We ran DFT-PBEsol on Rh2CrCa [P4/mmm] and found that its bulk modulus is 129 GPa.

We ran r²SCAN+D3(BJ) on C12H12O4 [C2/m] and found that its volume is 8.5 Å³/atom. Experiment gives it a volume of 9.20 Å³/atom (293 K, diffraction).